DFT results

B3LYP gives NiZrF6 in Fm-3m a calculated VBM–CBM gap of 6.03 eV.
revPBE predicts that W2CoNi in P4/mmm (remark: not the ground state) has a calculated VBM–CBM gap of 0.00 eV.
HSE06 predicts that ScGe2SbS5 in P3m1 has a calculated VBM–CBM gap of 1.08 eV.
PBE predicts that Ba2ScTaO6 in P4/mmm has a calculated VBM–CBM gap of 1.17 eV. Experiment gives Ba2ScTaO6 (Fm-3m) a band gap of 4.66 eV (powder, diffuse reflectance).
PBE gives BaCaZr2O6 in P4/mmm a calculated VBM–CBM gap of 3.15 eV.
PBE+D3(BJ) predicts that NbMo3S7Se in P3m1 (under biaxial strain of -1% in the (0001) plane) has a calculated VBM–CBM gap of 0.00 eV.
PBEsol predicts that GaAlAs2 in P3m1 (under biaxial strain of -1.5% in the (0001) plane) has a calculated VBM–CBM gap of 0.92 eV.
GLLB-SC gives MgZn2O3 in Imm2 (uniaxial strain ∥ [010]: +2%) a calculated VBM–CBM gap of 3.41 eV. Measurements on MgZn2O3 (alloy, P63mc) find a band gap of 3.99 eV (film, optical transmission).
optB88-vdW gives SrMgVO4 in I4mm a calculated VBM–CBM gap of 0.00 eV.
SCAN predicts that InAlN2 in Pmn21 has a calculated VBM–CBM gap of 1.45 eV. Measurements on Al0.5In0.5N (alloy, wurtzite, P63mc) find an optical gap of 2.56 eV (film, sputtered on sapphire, degenerate n-type 10^20-10^21 cm-3, Burstein-Moss shifted).
PBEsol predicts that a 2D form of Al6Se5S (both in-plane lattice constants changed by +1%) has a calculated VBM–CBM gap of 1.93 eV.
HSE06 predicts that a 2D form of SnS has a calculated VBM–CBM gap of 3.04 eV.